| compound | space group | case | functional | remark | result | experimental value |
|---|---|---|---|---|---|---|
| (110) LiGe surface | I4<sub>1</sub>/a, No. 88 | 7.0 Å film | DFT-PBE | - | work function 3.6 eV | - |
| In2AlGaO6 | R3 | - | DFT-PBEsol | - | bulk modulus 179 GPa | - |
| Ga<sub>4</sub>NAs<sub>3</sub> | Cm, No. 8 | As-site Ge (Ge<sub>As</sub>) (site 2 of 3), 16.7% Ge | DFT-r2SCAN | - | lattice constant a 12.69 Å; lattice constant b 3.716 Å; lattice constant c 6.714 Å; mean distance from the doped site to its 4 nearest neighbours 2.465 Å; change in volume per atom -0.088 % | - |
| ordered Ga<sub>0.25</sub>Al<sub>0.75</sub>N | Pm, No. 6 | - | DFT-PBEsol | - | energy of formation -1.3 eV/atom | - |
| (010) SnMgO<sub>2</sub> surface | P2<sub>1</sub>/m, No. 11 | 5.3 Å film | DFT-PBEsol | - | mean distance to the nearest neighbour 2.014 Å; distance between the film's outermost nuclei 3.628 Å; shortest distance between two atoms 1.968 Å | - |
| sodium antimonite (NaSbO<sub>2</sub>) | C2/c, No. 15 | (001) slab, 10.9 Å film | DFT (LDA) | - | ionization energy 5.0 eV | - |
| Sn<sub>3</sub>Ce | Pm-3m, No. 221 | - | r2SCAN+D3(BJ) | - | density of states within about 0.2 eV of the Fermi level 1.300 states/eV per atom | - |
| VTiS<sub>2</sub> | - | (010) film, about 12 Å thick (on the ordered crystal's own axes), with Zr for the outermost Ti | rVV10 | - | density of states within about 0.2 eV of the Fermi level 0.662 states/eV per atom | - |
| ordered Sn<sub>0.75</sub>Ge<sub>0.25</sub>Se | Cm, No. 8 | - | rev-vdW-DF2 | - | mean spacing of the layers 7.962 Å | - |
| Mg<sub>3</sub>HgS<sub>2</sub>Se<sub>2</sub> | P3m1, No. 156 | Se-site As (As<sub>Se</sub>) (next to 1 Hg and 3 Mg), 12.5% As | DFT-PBEsol | doubtful: the moment doesn't fit the electron count, so bands are partly filled on this k-mesh | net spin moment of the cell 0.778 μB; largest spin moment on one atom 0.213 μB | - |
| As<sub>2</sub>SSe<sub>2</sub> | Cm, No. 8 | sheet, 1 layer | PBE+D3(BJ) | doubtful | ionization energy 5.2 eV | - |
| W2S3Se | P3m1 | neutral W vacancy (next to 6 S), under +1% of biaxial strain in the (0001) plane, 24-atom cell | DFT-HSE06 | doubtful | net spin moment of the cell 0.000 μB | - |
| Zr<sub>3</sub>SiGe<sub>2</sub>N<sub>8</sub> | C2, No. 5 | - | PET-OMat-S+D3(BJ) (machine-learned potential) | doubtful: the cell and its end members may not have kept one structure | energy of mixing from Zr3Ge3N8 and Zr3Si3N8 in the C2 structure 33.69 meV/atom | - |
| (10-10) hexagonal close-packed palladium surface | - | 19.2 Å film | revPBE | - | work function 5.0 eV | Pd (Fm-3m): work function = 5.12 eV (given as chemical potential of solid metal) |
| TiZrHf<sub>2</sub>Si<sub>4</sub> | Pm, No. 6 | under +4.5% of biaxial strain in the (001) plane (on the ordered crystal's own axes) | DFT-PBEsol | - | lattice constant a 5.407 Å; lattice constant b 3.895 Å; lattice constant c 6.536 Å | - |
| (11-20) ordered TiSi<sub>0.5</sub>Ge<sub>0.5</sub> surface | P-6m2, No. 187 | 3.5 Å film | DFT-PBEsol | - | work function 4.5 eV | - |
| tungsten (W) | - | (110) slab, 11.3 Å film | DFT-r2SCAN | doubtful: it includes the strain energy of another functional's geometry | surface energy 3.5 J/m2 | W (Im-3m): mean surface energy = 2.9 J/m² (crystal-vapour) |
| magnesium oxide (MgO) | - | (110) slab, 10.4 Å film | HSE06@PBE | - | electron affinity 2.3 eV | MgO (Fm-3m): electron affinity = 1 eV |
| SrH<sub>4</sub>O<sub>3</sub> | Pmc2<sub>1</sub>, No. 26 | sheet, 2 layers | HSE06@PBE | - | calculated band gap 5.8 eV | - |
| monoclinic indium monoselenide | - | sheet, 4 layers | HSE06@PBE | - | calculated band gap 1.9 eV | InSe (gamma, layered, R3m): optical gap = 1.48 eV (few layers, 5 layers, 300 K, photoluminescence) |
| 2H-copper scandium oxide | P6<sub>3</sub>/mmc, No. 194 | neutral Cu vacancy (V<sub>Cu</sub>), 32-atom cell | B3LYP | doubtful | net spin moment of the cell 0.500 μB; largest spin moment on one atom 0.189 μB | - |
| (0001) Pt<sub>3</sub>Pa surface | P6<sub>3</sub>/mmc, No. 194 | 10.1 Å film | DFT-PBEsol | - | density of states within about 0.2 eV of the Fermi level 0.694 states/eV per atom | - |
| Hf2Ti6CN7 | I4/mmm | neutral Hf vacancy, 32-atom cell | DFT-PBEsol | - | mean outward shift of the defect site's first shell of neighbours 0.000 Å; largest shift of a host atom 0.130 Å | - |
| Y3Ga2InN6 | Cm | - | DFT-PBEsol | - | volume 13 Å³/atom | - |
| GaYIn<sub>2</sub>Sc<sub>4</sub>N<sub>8</sub> | Immm, No. 71 | - | DFT-PBE | - | mean distance from Ga to its 6 nearest neighbours 2.241 Å | - |
| GaAlP2 | P-4m2 | - | DFT-r2SCAN | - | volume 20 Å³/atom | - |
| HgMgCd<sub>2</sub>S<sub>2</sub>Te<sub>2</sub> | Cm, No. 8 | - | DFT-r2SCAN | - | mean distance from Hg to its 4 nearest neighbours 2.782 Å; mean distance from Mg to its 4 nearest neighbours 2.655 Å | - |
| MoHfN<sub>2</sub> | P-6m2, No. 187 | - | PET-OMAD-S (machine-learned potential) | - | volume 12 Å³/atom | - |
| GeSi2N4 | Pm | Sb substituting for Si (site 3 of 4), 12.5% Sb | DFT-HSE06 | doubtful: differences from other cells or methods may come from unequal k-meshes, smearings or other settings | net spin moment of the cell 0.000 μB; largest spin moment on one atom 0.000 μB | - |
| (110) B1 silver chloride surface | - | 9.6 Å film | PBE+D3 | - | ionization energy 5.4 eV | AgCl (Fm-3m): ionisation energy = 6 eV (photoemission threshold) |
| silicon (Si) | I4<sub>1</sub>/amd, No. 141 | neutral F interstitial (F<sub>i</sub>), under -0.8% of biaxial strain in the (001) plane, 32-atom cell, from the pure elements | WC | doubtful: it includes the strain energy of another functional's geometry | defect formation energy -1.5 eV | - |
| WTaS<sub>2</sub>Se<sub>2</sub> | P-6m2, No. 187 | - | PBE+D3(BJ) | - | lattice constant a 3.290 Å; lattice constant c 12.33 Å | - |